Simulation summary

At the MS2 level, the (11-20) surface of Sn2SSe (space group R-3m) (8.3 Å film) shows an E_vac − E_VBM of 4.6 eV.
At the LAK level, FeCo3Ni4B4 (space group Amm2) shows a magnetization M of 0.6 μB/atom.
At the HSE06@PBE level, the (0 1 0) surface of ordered Ge0.5Si0.5O2 (space group Cmmm) (12.3 Å slab) shows a calculated lowest direct band-gap energy E_dir of 4.269 eV.
At the PBEsol level, the (11-20) surface of ordered Cd0.5Zn0.5O (space group P3m1) (5.1 Å slab) shows an E_vac − E_VBM of 5.8 eV.
At the PBE level, the (0001) surface of GeSb2Te4 (space group R-3m) (12.9 Å slab) shows a surface formation energy of 0.3 J/m².
According to PBE, a 2D slab of HfTiS2Se2 (space group Cm) (layer number N = 1) has an E_vac − E_VBM of 5.5 eV.
At the rev-vdW-DF2 level, HgGeSb2Te5 (space group P3m1) shows an a-axis length of 4.333 Å and a cell length c of 16.74 Å.
At the PBEsol level, a (100) surface slab of ordered Hf0.5Zr0.5Si (about 11 Å thick, orientation given in the ordered crystal's axes, with scandium in place of the outermost zirconium) shows an E_vac − EF of 3.7 eV.
Measurements on HfO2 (phase not stated) find an electron affinity of 2.5 eV. At the HSE06@PBE level, the (100) surface of HfO2 (space group Pca21) (7.9 Å film) shows an EA of 2.5 eV.
At the PBEsol level, Sb_Te⁰ (site 1 of 6) in a sheet of Bi3SbTe6 (20-atom host supercell) (remark: doubtful) shows a cell spin magnetic moment of 0.194 Bohr magnetons and a largest atomic spin magnetic moment of 0.030 Bohr magnetons.
At the PBEsol level, the (11-20) surface of Ga3AsSb2 (space group P3m1) (8.5 Å slab) shows an E_vac − E_VBM of 4.7 eV.
According to PBE, Hf2GeSiO8 (space group C2/m) has a hole effective mass (harmonic mean over directions) of 1.779 m_0.
According to PBE, a sheet of HfSSe (space group P3m1) (2 layers) has an EA of 5.1 eV.
As measured, ZrSSe (alloy, P-3m1) has a band gap of 1.32 eV (optical absorption). At the GLLB-SC level, ZrSSe (space group P3m1) shows a calculated VBM–CBM gap of 1.2 eV.
According to PBE+D3(BJ), MgCu2O3 (space group Pmmn) (remark: doubtful) has a magnetization M of 0.0 μB/atom.
At the r2SCAN+rVV10 level, Li3AgMg2C4O12 (space group P1) shows a CBM effective mass of 1.32 m_0.
Experiment gives Si3N4 (Fd-3m) a density of 3.93 g/cm³ (γ, powder, X-ray density, X-ray diffraction) and a = 7.734 Å (γ (cubic spinel), synchrotron radiation). At the PBEsol level, cubic Si3N4 shows a ρ_calc of 4.009 g/cm^3, a ⟨dNN⟩ of 1.807 Å, an a-axis length of 7.746 Å and an average distance from Si to its 4 nearest neighbors of 1.846 Å.
According to WC, Cd2PbHg3S3Se3 (space group P31m) (remark: doubtful: it includes the strain energy of another functional's geometry) has a ΔH_mix relative to CdHgSSe (P3m1) and PbHgSSe (P3m1) of -5.639 meV atom⁻¹.
According to PBE+D3(BJ), a sheet of gamma-InSe (space group R3m) (1 layer) has an energy of cleavage of 0.3 J/m².
At the PBEsol level, the (0 0 1) surface of Sn4Ge3 (space group C2/m) (6.1 Å slab) shows a calculated VBM–CBM gap of 0.0 eV.
At the LDA level, a 2D slab of SnGeS2Se2 (space group C2/m) (layer number N = 1) shows a formation energy of -0.2 eV per atom.
At the optB86b-vdW level, v_Au⁰ in C15 Au2Bi (24-atom host supercell) (remark: doubtful) shows an electronic density of states near the Fermi level (within about 0.4 eV) of 0.288 states/eV per atom.
At the r2SCAN level, In_Cd in ordered CdSe0.75S0.25 (space group P-43m) (substituted fraction x = 1/16) shows an a-axis length of 6.096 Å, an average distance from the dopant site to its 4 nearest neighbors of 2.622 Å and a change in average atomic volume of 1.107 %.
At the PBE level, Si_B (site 6 of 8) in B8N7P (space group Pm) (Si doping level: 6.25%) shows an electronic density of states near the Fermi level (within about 0.4 eV) of 0.055 states/eV per atom.